Compound, Space group, Case, experiment, Functional, Remark, Result
monoclinic Mg4CdZnO6, No. 10, at p = 12 GPa, -, DFT (PBEsol), without LO-TO splitting, highest phonon wavenumber at q = 0 (without LO–TO splitting) 658 cm-1
rock-salt CsF, -, "+3% equibiaxial strain in (001), other strain components zero", -, DFT (PBEsol), -, mean nearest-neighbour distance 2.972 angstrom; minimum distance from F to its nearest neighbors 2.972 angstrom; maximum first-shell F–neighbour separation r_max 3.061 angstrom
cubic Zn2GaSi, No. 225, at p = 4 GPa, -, DFT (PBEsol), "doubtful: the k-mesh, or the interpolation on it, may be too coarse", DOS near E_F (about ±0.2 eV) 0.412 states/eV per atom; mean Fermi speed 11.14 10⁵ m/s
hexagonal B6N5P, No. 187, at p = 8 GPa, -, r2SCAN+D3(BJ), -, average volume per atom 9 Å3/atom
orthorhombic TiMoRu2Si2, No. 26, -, -, DFT (PBE), -, heat of formation -0.6 eV/atom
tetragonal Pt6ZnAl, No. 123, -, -, MACE-MPA-0 (machine-learned potential), -, lowest zone-center optical phonon frequency (negative if imaginary) 39.84 cm-1
triclinic Hf2N2O, No. 2, -, -, HSE06@PBE, -, calculated energy gap 3.2 eV
Pd2Se3S, P21, +1.5% biaxial strain in the (001) plane, -, rev-vdW-DF2, -, a-axis lattice constant 5.974 angstrom; cell parameter along the b axis 5.875 angstrom; lattice constant c 6.972 angstrom; crystallographic density D_x 6.540 g/cm3; mean nearest-neighbour distance 2.383 angstrom; minimum distance from Se to its nearest neighbors 2.271 angstrom
hexagonal Ti2AlN3, No. 186, -, -, MACE-MPA-0 (machine-learned potential), -, bulk modulus K 191 GPa
ordered In0.75Ga0.25Se, -, "2D sheet, biaxially strained in plane by +4%", -, DFT (PBE), -, ionization energy 5.7 eV
orthorhombic CdSeO3, No. 62, -, "volume 13.43 Å³/atom (298 K, diffraction)", AM05, -, average volume per atom 12 Å3/atom
hexagonal SiC, No. 187, -, "SiC (phase not stated): band gap 2.3 eV (298 K, one of two polymorphs)", DFT (PBEsol), -, calculated energy gap 0.0 eV
Mg2SnTiO6, Pmm2, -, -, DFT (r2SCAN), -, crystallographic density D_x 3.931 g/cm3; mean nearest-neighbour distance 1.928 angstrom; a-axis lattice constant 3.711 angstrom; cell parameter along the b axis 7.425 angstrom; lattice constant c 4.772 angstrom; mean distance d_avg of the 12 nearest atoms from the Mg site 2.699 angstrom
monoclinic MgCd2ZnO4, No. 6, -, -, DFT (PBEsol), -, a-axis lattice constant 5.278 angstrom; cell parameter along the b axis 3.408 angstrom; lattice constant c 6.129 angstrom; crystallographic density D_x 5.701 g/cm3; mean nearest-neighbour distance 2.023 angstrom; lattice angle β of the conventional cell 90.04 °
orthorhombic SnTiO2Se, No. 25, -, -, revTPSS, -, average volume per atom 17 Å3/atom
TaNbN2, P321, -0.75% uniaxial strain along [1-100], -, SevenNet-l3i5 (machine-learned potential), -, average volume per atom 12 Å3/atom